Computed values

Within r²SCAN, Ca15Ge8SiO32 (space group P1) is found to have a theoretical VBM–CBM gap of 3.15 eV.
Experimentally, SrMnO3 (P63/mmc) has a volume of 11.64 Å³/atom (diffraction). SrMnO3 (space group R-3m, rhombohedral) was studied in HSE, where its average volume per atom equals 11.8 Å3/atom.
Y2AlN3 (space group C2/c, monoclinic) was studied in r²SCAN, where its modulus of elasticity in shear equals 81 GPa and its Young's modulus of elasticity equals 206 GPa.
Within RPBE, a (100)-oriented surface of RbPt2Zn3 (space group Cmcm, orthorhombic) (remark: relaxed again to a volume 8% larger than its try's) is found to have a RPBE ΔE_ads(*H) of -0.11 eV.
Within r²SCAN, Y2MgPtW2O12 (space group P21, monoclinic) is found to have an average volume per atom of 11.7 Å3/atom.
The (103) surface of V5Mn4Fe2 (space group I4/mmm) was studied in r²SCAN, where its E_vac − EF equals 3.80 eV.
Within r²SCAN, ZrPtGe (space group Pnma, orthorhombic) is found to have an E_f of -1.07 eV/atom.
Within r²SCAN, LaY(BO3)2 (space group R-3, rhombohedral) is found to have an average volume per atom of 12.9 Å3/atom.
Within HSE, (H3O)2(N2O5)(NO3)2 (space group P-1, triclinic) is found to have a theoretical minimum vertical gap between the valence and conduction bands of 5.05 eV.
Within r2SCAN+rVV10, a (001)-oriented surface of InNbF8 (space group P1, triclinic) (remark: from the mean of two unlike faces) is found to have a semilocal ionization energy of 9.62 eV and a semi-local DFT electron affinity (EA) of 4.86 eV.
Within r²SCAN, Na3SbO3 (space group I-43m, cubic) is found to have a net spin moment of 0.00 μ_B/atom.
Within r2SCAN+rVV10, SrSnGe (space group P3m1, trigonal) is found to have an incompressibility of 46 GPa.
Within HSE, BaGe4O9 (space group P321, trigonal) is found to have a theoretical minimum vertical gap between the valence and conduction bands of 5.20 eV.
Within r²SCAN, ZrTi35N42 (space group P1, triclinic) is found to have an incompressibility of 239 GPa.
Ta2Pb (space group P4/nmm) was studied in r²SCAN, where its crystal density equals 13.98 g/cm^3, its crystal binding energy relative to isolated atoms equals 6.02 eV/atom and its electronic density of states at the Fermi level N(EF) equals 0.848 per eV per atom.
A (0001)-oriented surface of NaLu2AgO4 (space group P-3m1, trigonal) (against: InP) was studied in band alignment (HSE06, as a correction to r2SCAN+rVV10) (remark: about 2.9 eV less on a face of like energy), where its HSE06 conduction band offset relative to InP for the most stable surface equals 5.52 eV.
Within r2SCAN+rVV10, PbO (space group Pnma, orthorhombic) is found to have an ionisation energy of a hydrogen-like donor of 6.9 meV, an effective donor Bohr radius aD of 38.3 angstrom and an effective static dielectric constant seen by a point charge of 28.8.
Within the study of a defect (r2SCAN+rVV10, against HSE06's band edges), a hydrogen interstitial defect (H_{i}) in La2YO3TeI (space group P4/nmm, tetragonal) is found to have a formation energy of the defect with the Fermi level at mid-gap, under growth conditions that favour it of 1.67 eV.
Within r2SCAN+rVV10, Lu2O(CO3)2 (space group P42/m, tetragonal) is found to have an average volume per atom of 14.3 Å3/atom.
Within r²SCAN, a neutral missing oxygen atom (v_{O}) in pyrochlore Ca2Ru2O7 is found to have a M_tot(with vacancy) − M_tot(pristine) of 0.00 μ_B.
BiSeCl (space group Pnma, orthorhombic) was studied in r²SCAN, where its net spin moment equals 0.00 μ_B/atom.
Cs2MnAl(CN)6 (space group Fm-3m, cubic) was studied in r2SCAN+rVV10, where its crystal density equals 3.31 g/cm^3, its decomposition energy (negative if stable) equals 39 meV/atom and its crystal binding energy relative to isolated atoms equals 5.69 eV/atom.
Within the study of doping limits (r2SCAN+rVV10, against HSE06's band edges), BaMg2Sb2 (space group P-3m1, trigonal) is found to have a p-type doping limit above the VBM of -0.15 eV and an upper limit of the Fermi level under n-type doping, measured down from the CBM of -0.54 eV.
Pr3P2 (space group R-3m, rhombohedral) was studied in r2SCAN+rVV10, where its crystal density equals 5.40 g/cm^3, its decomposition energy (negative if stable) equals 38 meV/atom and its electronic density of states at the Fermi level N(EF) equals 0.33 per eV per atom.